Simulation summary

Crystal, Space group, Method, B_0 [GPa], experimental value
tetragonal Be(NO₃)₂, I4̄2d, r2SCAN+rVV10, 11, -
cubic GeBr₂, Fd3̄m, r²SCAN, 16, -
orthorhombic Ca₂NiPdNH, Pmmm, r²SCAN, 87, -
Zr4BN3, Pm-3m, r²SCAN, 234, -
Ba8CeSnIr4O24, R-3m, r²SCAN, 111, -
L21 Fe₂TiAl, -, r²SCAN, 195, -
monoclinic Mn₅SiO₁₂, C2/m, r2SCAN+U, 258, -
orthorhombic Li₂NiO₂, Immm, r2SCAN+U, 109, -
layered LiTiO₂, -, r²SCAN, 131, -
tetragonal MnAl₂Si, P4₂/mnm, r²SCAN, 131, -
cubic Cs₂PtH₆, Fm3̄m, r²SCAN, 14, -
monoclinic Cu₂OF₂, C2/c, r2SCAN+U+rVV10, 125, -
Fe21Ga7O40, C2, r2SCAN+U, 184, -
rhombohedral YAl(BO₃)₂, R3̄, r²SCAN, 182, -
orthorhombic CsSrBr₃, Pnma, r²SCAN, 18, -
β-Ga₂O₃, -, r²SCAN, 182, "bulk modulus = 182.6 GPa (single crystal, resonant ultrasound spectroscopy)"
cubic Zn₁₁P₆S₂, I4̄3m, r2SCAN+rVV10, 79, -
orthorhombic Ba₂Sr₃(BO₃)₃Cl, C222₁, r²SCAN, 72, -
orthorhombic Ba₃Sr₂La₁₀Al₆Mo₄O₃₅, Immm, r²SCAN, 166, -
hexagonal Ni₂Si, P6̄2m, r²SCAN, 216, "Ni2Si (Pbnm, Pnma): bulk modulus = 147 GPa (third-order Birch-Murnaghan fit to 75 GPa, X-ray diffraction)"
tetragonal SrNi₄B₄, P4₂/n, r²SCAN, 179, -
Fe2Ru3Ge, R-3m, r²SCAN, 219, -
orthorhombic RbCuS, Cmcm, r2SCAN+rVV10, 21, -
triclinic Ni₂Mo₃Cl₁₄, P1̄, r2SCAN+U+rVV10, 14, -